First-principles data

## LuNbO4 [P2_1, no. 4]
GGA-PBE results
remark: without LO-TO splitting
highest-frequency Γ mode without LO–TO splitting: 742 cm-1

## marcasite CrSb2
DFT-LDA results
remark: not the ground state
DOS near EF (about ±0.4 eV): 0.464 states/eV per atom
spin polarization P close to the Fermi level: -6.08 %
largest on-site spin moment: 3.321 Bohr magnetons
experimental value: ordered moment 1.9 μB (orthorhombic marcasite, for Cr, neutron diffraction)

## L12 Fe3Ni(111), 8.1 Å film
MACE-MPA-0 (machine-learned potential) results
surface energy σ: 2.2 J/m²

## LaY [P3m1, no. 156], potassium atom occupying a lanthanum lattice site (K_La) (site 1 of 2), 4.17% K
r²SCAN results
a-axis length: 3.702 Å
unit-cell parameter c: 11.94 Å
average distance from the impurity site to the 12 nearest atoms: 3.849 Å
relative change in volume per atom: 0.735 %

## WC-type NbN [P-6m2, no. 187]
PW91 results
remark: doubtful: it includes the strain energy of another functional's geometry
formation energy per atom: -1.2 eV atom⁻¹
experimental value: NbN (phase not stated): formation enthalpy -56.2 kcal/mol (298 K)

## α-SnS, gallium atom occupying a tin lattice site (Ga_Sn), 6.25% Ga
rev-vdW-DF2 results
remark: doubtful
calculated maximum gap around the Fermi energy: 0.469 eV
calculated E_LUMO − E_HOMO: 0.000 eV
experimental value: undoped SnS (orthorhombic, Pnma): band gap 1.1 eV (approximate)

## HfMoN2 [P-6m2, no. 187]
GGA-PBE results
B0: 289 GPa

## BiSbTe3 [R3m, no. 160], freestanding sheet, 1 layer
r²SCAN+rVV10 results
remark: doubtful: it includes the strain energy of another functional's geometry
formation energy per atom: -0.1 eV atom⁻¹

## La4AsN3 [Pm-3m, no. 221]
GGA-PBE results
mean atomic volume: 22 Å^3/atom

## PdNiAlBi [Pmn2_1, no. 31]
GGA-PBE results
DOS near EF (about ±0.2 eV): 0.507 states/eV per atom

## FeCoPd(110) [I4mm, no. 107], 5.8 Å film
GGA-PBEsol results
DOS near EF (about ±0.2 eV): 1.083 states/eV per atom
spin polarization P close to the Fermi level: -70.48 %
largest on-site spin moment: 2.946 Bohr magnetons

## wurtzite InSb(11-20) [P6_3mc, no. 186], 9.4 Å film
PET-OMAD-S (machine-learned potential) results
surface energy σ: 0.4 J/m²

## ordered ZnIn0.5Ga0.5AlO4 [C2/m, no. 12]
GGA-PBE results
remark: doubtful: it includes the strain energy of another functional's geometry
formation energy per atom: -2.1 eV atom⁻¹

## Ga3AsN2 [Cmc21], neutral As vacancy, 36-atom cell, from the pure elements
r²SCAN results
formation enthalpy: 3.5 eV

## Co [Fm-3m], (111) surface, 22.1 Å film
PET-OMat-S (machine-learned potential) results
surface energy σ: 2.1 J/m²
experimental value: Co (Fm-3m): mean surface energy 2.282 J/m² (high temperature, near melting point)

## Ga3As2Sb(100) [Imm2, no. 44], 4.1 Å film
GGA-PBEsol results
ionization energy: 5.1 eV

## ordered Si0.5Ge0.5 [Pmma, no. 51]
HSE06@PBE results
calculated Eg: 0.8 eV
experimental value: Si0.5Ge0.5 (alloy, amorphous): optical gap 1.43 eV (film, hydrogenated a-Si,Ge:H, about 50 at.% Ge, magnetron sputtered, Tauc plot)

## rock salt TlBr(001) [Fm-3m, no. 225], 10.2 Å film
PBE0@PBE results
ionization energy: 6.5 eV

## ordered Mg0.25Cd0.5Zn0.25S(11-20) [P3m1, no. 156], 10.0 Å film
PET-OMAD-S (machine-learned potential) results
surface energy σ: 0.4 J/m²

## NbPS(001) [Immm, no. 71], 5.9 Å film
GGA-PBE results
DOS near EF (about ±0.2 eV): 0.477 states/eV per atom

## ordered W0.5Mo0.5SSe [P-6m2, no. 187], bismuth atom occupying a molybdenum lattice site (Bi_Mo), 1 in 4
DFT-LDA results
remark: doubtful: it includes the strain energy of another functional's geometry
substitution energy E_sub: 5.6 eV

## In3Ga3S2Se4 [Cm, no. 8]
SevenNet-l3i5+D3(BJ) (machine-learned potential) results
mean atomic volume: 26 Å^3/atom

## W5Mo [Cmmm], (010) surface, 4.5 Å film
PET-MAD-S 1.6 (machine-learned potential) results
surface energy σ: 3.4 J/m²

## TaPbS2 [P63/mmc], neutral Pb vacancy, 32-atom cell, from the pure elements
GGA-PBEsol results
remark: doubtful
formation enthalpy: 0.8 eV